Simulation summary

According to DD-r2SCANH, Sc4Te3SeS3 (space group C2) has a theoretical bandgap energy of 1.69 eV.

At the HSE level, orthorhombic ordered HfSi₀.₅Ge₀.₅ (space group Amm2, no. 38) (on the lattice of Ti2SiGe) (remark: doubtful) shows an average band velocity magnitude at EF of 5.859 10⁵ m/s.

At the HSE level, monoclinic Ta₆O (space group C2/m, no. 12) shows a lowest optical-branch frequency at the BZ center (negative for an imaginary mode) of 103.2 1/cm.

At the SCAN level, orthorhombic Ta₅Al (space group Cmmm, no. 65) shows an electronic density of states near the Fermi level (within about 0.2 eV) of 0.900 states/eV per atom.

At the GGA-PBEsol level, monoclinic ordered In₀.₄Sc₀.₆N (space group C2/m, no. 12) shows a ΔEf of -1.13 eV atom⁻¹.

According to GGA-PBEsol, monoclinic ordered CaHf₀.₅Zr₀.₅Sb₀.₅P₁.₅ (space group Pm, no. 6) (+0.5% biaxial strain in the (001) plane) has a lowest optical-branch frequency at the BZ center (negative for an imaginary mode) of 82.87 1/cm.

According to PET-OMat-S (machine-learned potential), Ag3CuIn2 (space group Pm) has a ΔEf of 0.00 eV atom⁻¹.

At the PET-OMat-S (machine-learned potential) level, rhombohedral BaSrZnSi (space group R3m, no. 160) shows a single-crystal elastic constant C44 of 1.52 GPa and a νH of 0.343.

At the TM level, orthorhombic Sc₄NSe₃ (space group Cmmm, no. 65) shows a theoretical bandgap energy of 0.00 eV.

According to r2SCAN+rVV10, rhombohedral LiZnAs (space group R3̄m, no. 166) has a volume per atom of 19.7 Å^3/atom.

According to DFT-LDA, monoclinic CsInBr₂ (space group C2/c, no. 15) (remark: doubtful: it relaxed to a cell whose proportions differ from the given one's by over 8%) has a ΔEf of -1.40 eV atom⁻¹.

At the DFT-LDA level, CrB-type YSi (space group Cmcm) (+0.8% uniaxial strain along [100]) shows a theoretical bandgap energy of 0.00 eV. Measurements on unstrained YSi (Cmcm) find a band gap of 0 eV (metallic, no gap).

At the GGA-PBEsol level, B2 CoZr (space group Pm3̄m, no. 221) (remark: not the ground state) shows a magnetic moment per atom of 0.21 Bohr magnetons per atom.

At the DFT-LDA level, tetragonal Ag₂HgGeTe₄ (space group I4̄, no. 82) (+0.75% biaxial strain in the (001) plane) shows a strain energy of 0.404 meV per atom and an average in-plane stress (σxx + σyy)/2 (tensile > 0) of 0.300 GPa.

According to r²SCAN, orthorhombic Na₃InP₂ (space group Ibam, no. 72) (-2% biaxial strain in the (001) plane) has a strain energy of 2.520 meV per atom and an average in-plane stress (σxx + σyy)/2 (tensile > 0) of -0.804 GPa.

According to PET-OMat-S+D3(BJ) (machine-learned potential), monoclinic ZrTe₂S₆ (space group C2/m, no. 12) (-3% biaxial strain in the (001) plane, other dimensions held) has a lowest optical-branch frequency at the BZ center (negative for an imaginary mode) of 51.11 1/cm.

At the DFT-LDA level, trigonal Li₃CeBi₂ (space group P3̄m1, no. 164) (+0.75% biaxial strain in the (10-10) plane) shows a highest spin magnetic moment among all atomic sites of 0.920 μB.

At the HISS+SOC level, cubic CaAg₅ (space group F4̄3m, no. 216) shows a theoretical bandgap energy of 0.00 eV.

At the HISS level, tetragonal VWO₅ (space group P4/n, no. 85) shows a magnetic moment per atom of 0.14 Bohr magnetons per atom.

According to MACE-MPA-0 (machine-learned potential), orthorhombic RuCu₃Al₄ (space group Cmmm, no. 65) has a volume per atom of 13.2 Å^3/atom.

According to r²SCAN, tetragonal La₂RuGaSb (space group P4/mmm, no. 123) has a volume per atom of 28.2 Å^3/atom.

According to HSE, Ag2TaAsO6 (space group P-1) has a theoretical bandgap energy of 3.23 eV.

At the SOGGA level, C49 HfSi₂ (+1.5% biaxial strain in the (010) plane) shows a volume per atom of 16.0 Å^3/atom. Experimentally, unstrained HfSi2 (Cmcm) has a volume of 16.23 Å³/atom (diffraction).

At the HSE06+D3 level, monoclinic YClIBr (space group C2, no. 5) shows a mean Br–neighbor distance (2 nearest neighbors) of 2.798 Å and a mean I–neighbor distance (2 nearest neighbors) of 3.020 Å.

At the r²SCAN level, tetragonal YVIr₂Al (space group I4̄m2, no. 119) shows an electronic density of states near the Fermi level (within about 0.2 eV) of 1.091 states/eV per atom.

At the GGA-PBEsol level, Zr3SiO8 (space group I-42m) shows a volume per atom of 10.6 Å^3/atom.

At the HSE level, rhombohedral ZrCdNAs (space group R3̄m, no. 166) shows a theoretical bandgap energy of 0.00 eV.

According to GGA-PBEsol, tetragonal ordered Mg₂Si₀.₅Ge₀.₅O₄ (space group I4̄, no. 82) has a modulus of rigidity (Hill average) of 34.33 GPa, a Hill-averaged Young's modulus of 81.69 GPa, a maximum zone-centre phonon frequency ω_max of the modelled cell of 891.1 1/cm, a mixing energy relative to Mg₂SiO₄ and Mg₂GeO₄ in the I4̄2d structure of 5.513 meV per atom and a νH of 0.190.

At the r2SCAN+SOC level, V2MnFe (space group Fm-3m) (remark: doubtful) shows an electronic density of states near the Fermi level (within about 0.2 eV) of 0.460 states/eV per atom, a highest spin magnetic moment among all atomic sites of 2.922 μB and a maximum magnitude of the site-projected orbital moment of 0.038 μB.

According to GGA-PBEsol, Ga2InSb2 (space group P-3m1) has a lowest optical-branch frequency at the BZ center (negative for an imaginary mode) of 57.13 1/cm, a ρph(300 K) in the ab plane of 32.00 μΩ cm, a ρc (phonon-limited, 300 K) of 41.68 μΩ cm, a λe-ph of 0.782 and an electron mean free path at 300 K of 5.191 nm.

According to r²SCAN, tetragonal BaTiN₂ (space group P4/nmm, no. 129) has a crystal density of 5.538 g/cm3, a mean nearest-neighbour (NN) spacing of 2.140 Å, a lattice constant a of 3.988 Å, a c-axis length of 8.040 Å and an avg. NN distance at the Ti site (5 neighbors) of 2.039 Å.

According to PET-OMat-S (machine-learned potential), MgPb5SSe5 (space group P2/m) (remark: without LO-TO splitting) has a highest optical phonon frequency at Γ of 198 1/cm.